Calculated properties

formula & symmetry & case & method & remark & result & experiment \\
\hline
Pd$_{4}$Au & I4/mmm & - & EAM (force field) & - & volume 15.2 Å^3/atom & - \\
CoPt5 & C2/m & - & PET-OMat-S (machine-learned potential) & - & volume 15.0 Å^3/atom & - \\
V2PdSi2 & P4/mbm & -2.25% biaxial strain in the (001) plane, other dimensions held & r²SCAN & - & ⟨d$_{NN}$⟩ 2.360 angstrom; smallest first-neighbour distance of palladium 2.394 angstrom; maximum first-shell bond length around palladium 2.394 angstrom & - \\
GaAg$_{5}$Mn$_{2}$ & Pbam & - & r²SCAN & not the ground state & volume 16.8 Å^3/atom & - \\
AlCoNbLi & F$\bar{4}$3m & -2.4% uniaxial strain along [110], other dimensions held & r²SCAN & - & threshold energy for strong absorption (10 per micrometer) 1.430 eV; power reflection coefficient at 589 nm 66.76 %; real refractive index (589 nm) 7.181; imaginary part of the refractive index at 589 nm 4.414; real refractive index (193 nm) 1.862; imaginary part of the refractive index at 193 nm 1.849 & - \\
Fe$_{3}$VTa$_{2}$ & R$\bar{3}$m & spins parallel & LDA & doubtful & volume 12.5 Å^3/atom & - \\
Ag$_{3}$GeF$_{7}$ & R3m & +1.5% uniaxial strain along [11-20] & SevenNet-l3i5 (machine-learned potential) & - & volume 13.9 Å^3/atom & - \\
In4Ga3P3As4 & R3m & at 6 GPa & GGA-PBEsol & - & volume 22.8 Å^3/atom & - \\
TiMg$_{2}$SiN$_{4}$ & Pmn2$_{1}$ & +1.5% biaxial strain in the (001) plane, other dimensions held & GGA-PBEsol & - & calculated bandgap 2.52 eV & - \\
AlAg$_{5}$Co & I4mm & - & r²SCAN & - & calculated bandgap 0.00 eV & - \\
Ga$_{2}$Co$_{4}$FeMn & P4/mmm & - & r²SCAN & - & E$_{f}$ -0.26 eV/atom & - \\
CuCs$_{5}$O$_{2}$Te & P4/mmm & - & SevenNet-0 (machine-learned potential) & without LO-TO splitting & top zone-centre optical mode 604 cm^-1 & - \\
CdHg4SeTe4 & Imm2 & -1% biaxial strain in the (001) plane & r²SCAN & - & volume 33.9 Å^3/atom & - \\
Ni$_{2}$Au$_{4}$VTa & C222 & on the lattice of TaVPt4Ni2 & HSEsol & - & calculated bandgap 0.00 eV & - \\
Al$_{3}$Ga$_{2}$InN$_{6}$ & P3m1 & -2.25% biaxial strain in the (0001) plane, other dimensions held & GGA-PBEsol & - & calculated bandgap 1.11 eV & - \\
K2MgZrSe3S & Pm & - & GGA-PBEsol & - & volume 24.8 Å^3/atom & - \\
SnCu$_{2}$P$_{2}$ & P$\bar{3}$m1 & - & MS-B86bl & - & density of states within about 0.2 eV of the Fermi energy 0.429 states/eV per atom & - \\
SnTi$_{3}$ & Pm$\bar{3}$m & -1.6% biaxial strain in the (001) plane & LDA & - & ⟨v$_{F}$⟩ 1.989 10⁵ m/s; strain-induced change in total energy 0.802 meV/atom; mean biaxial stress (tension positive) -0.567 GPa & - \\
Mn$_{4}$V$_{3}$Ti & C2/m & - & r²SCAN & doubtful & density of states within about 0.4 eV of the Fermi energy 0.409 states/eV per atom; spin polarisation in the vicinity of the Fermi level -41.35 %; maximum spin magnetic moment on a single atom 1.344 μ_B & - \\
Pb4H6Cl10Si4 & P-1 & at 3 GPa & rVV10 & - & lowest q = 0 optical phonon frequency ν$_{opt}$ (minus sign if imaginary) 23.42 cm^-1 & - \\
BiAs7Te12 & Pm & - & rVV10 & doubtful: it relaxed to a cell whose proportions differ from the given one's by over 8% & volume 32.3 Å^3/atom & - \\
InTe & Pm$\bar{3}$m & at 6 GPa & r²SCAN & - & cell parameter a 3.722 angstrom; density 7.805 g cm⁻³; ⟨d$_{NN}$⟩ 3.224 angstrom; smallest first-neighbour distance of tellurium 3.224 angstrom; maximum first-shell bond length around tellurium 3.224 angstrom; ΔV/V$_{0}$ -10.45 % & InTe (tetragonal, I4/mcm) at ambient pressure: density 6.29 g/cm³ \\
rutile RuO$_{2}$ & - & - & MS-B86bl & - & volume 10.6 Å^3/atom & volume 10.45 Å³/atom (diffraction) \\
VTi$_{2}$HfO$_{8}$ & C222 & -0.8% biaxial strain in the (100) plane & PET-OMat-S (machine-learned potential) & - & volume 12.2 Å^3/atom & - \\